Computed values

KCP (space group #9) was studied in PET-OMat-S (machine-learned potential) (remark: doubtful: it relaxed to a cell whose proportions differ from the given one's by over 8%), where its volume per atom equals 33 Å³/atom.

Within HSE06, CaAgP (space group #194) is found to have a volume per atom of 21 Å³/atom. When CaAgP (P-62m) is measured, the volume is 19.93 Å³/atom (diffraction).